Computed values

## In5Sb4Bi [R3m], on the lattice of Ga5Sb4Bi
PBE0 results
calculated direct gap E_g,dir: 1.186 eV

## WMoSe2Te2 [P3m1]
DFT-LDA results
calculated band-gap energy: 0.49 eV

## SrNi3Ge2 [P63/mmc]
DFT (PBE) results
mean atomic volume: 16.9 Å^3/atom

## Ti3Co3GeSi2 [P-62m]
MACE-MPA-0 (machine-learned potential) results
shear modulus (VRH average): 76.19 GPa
Young's modulus (Voigt–Reuss–Hill average): 200.6 GPa
elastic stiffness c11: 265.3 GPa
elastic stiffness c12: 119.5 GPa
elastic stiffness c13: 158.1 GPa
elastic stiffness c33: 234.2 GPa

## InAl3As4 [Cm], -1% strain applied along the [001] axis
DFT (PBE) results
calculated direct gap E_g,dir: 1.323 eV

## ScNaSn [F-43m]
DFT (PBE) results
electronic density of states near the Fermi level (within about 0.2 eV): 0.239 states/eV per atom
average v_F: 4.138 10⁵ m/s

## skutterudite rhodium triantimonide, -1.2% equibiaxial strain in (001)
MACE-MPA-0 (machine-learned potential) results
mean atomic volume: 25.2 Å^3/atom
expt.: unstrained RhSb3 (Im-3): volume = 24.59 Å³/atom (diffraction)

## AlBN2 [Pmma]
rVV10 results
conduction-band effective mass: 0.48 m_e

## zinc silicon nitride (ZnSiN2) [R3m]
DFT-LDA results
hole effective mass m_h* harmonically averaged over directions: 0.685 m_e

## PtPdMn4 [R-3m]
PET-OMat-S (machine-learned potential) results
remark: not the ground state
minimum optical phonon frequency ω_min at the Γ point (imaginary modes negative): -92.59 cm⁻¹

## CsCl-type YMg
DFT (PBE) results
electronic density of states near the Fermi level (within about 0.2 eV): 1.257 states/eV per atom
average v_F: 2.956 10⁵ m/s
ħω_p (directional average): 3.850 eV
ρ × λ (directional average): 11.43 10⁻¹⁶ Ω m²

## Sc2In [P63/mmc]
SCAN results
electronic density of states near the Fermi level (within about 0.2 eV): 1.358 states/eV per atom